First-principles data

- SrPtGa(112̄0) surface (space group P6̄m2), 4.3 Å thick film: PBEsol (remark: doubtful) D(E) averaged from about 0.2 eV below to about 0.2 eV above E_F 0.490 states/eV per atom
- TaCo4Al3 (space group I4/mmm), (100) surface, 6.1 Å film: HSE06 theoretical energy gap 0.0 eV
- HAlSO₅ (space group C2/c), Ge-for-Al substitution, sublattice concentration 1/4: PBEsol+SOC total spin moment per cell 1 μB, largest atomic spin magnetic moment 0.377 μB, max. abs. orbital moment on a single atom 0.000 μB
- ScIn₄N₅(1 0 0) surface (space group I4/m), 14.6 Å thick film: MACE-MPA-0 (machine-learned potential) surface energy γ 1.0 J/m^2
- In5GaP6 (space group C2), (100) surface, 6.2 Å film: HSE06 surface energy γ 0.7 J/m^2
- Mn2Co2SiGe (space group P-6m2), (11-20) surface, 6.0 Å film: LDA work function φ 4.9 eV
- KIrS₂ (space group R3m), Sb-for-S substitution (site 1 of 2), sublattice concentration 1/14: MACE-MPA-0 (machine-learned potential) ΔE_sub 1.6 eV
- MgY₃Ir₂RhZn₂ (space group Amm2), neutral vacant Mg site, periodic cell with 36 atoms: PBEsol D(E) averaged from about 0.4 eV below to about 0.4 eV above E_F 0.459 states/eV per atom
- Zr₆MnS₂ (space group P31m), neutral Ar interstitial, periodic cell with 27 atoms: r²SCAN D(E) averaged from about 0.4 eV below to about 0.4 eV above E_F 0.693 states/eV per atom, near-E_F spin polarization -5.96 %, largest atomic spin magnetic moment 2.001 μB
- HfPd3Te7Se (space group P3m1), Pt substituting for Pd (site 3 of 3), 1 in 9: PBEsol D(E) averaged from about 0.4 eV below to about 0.4 eV above E_F 0.431 states/eV per atom
- ZnCN₂ (space group C2): HSE12s theoretical largest energy gap near the Fermi level 4.980 eV, theoretical occupied-unoccupied gap 4.980 eV [experiment: ZnCN2 (I-42d): band gap 4.32 eV (indirect gap)]
- YPtGa₄(1 1 0) surface (space group Cmcm), 12.2 Å thick film: optB88-vdW (remark: doubtful: it includes the strain energy of another functional's geometry) surface energy γ 1.2 J/m^2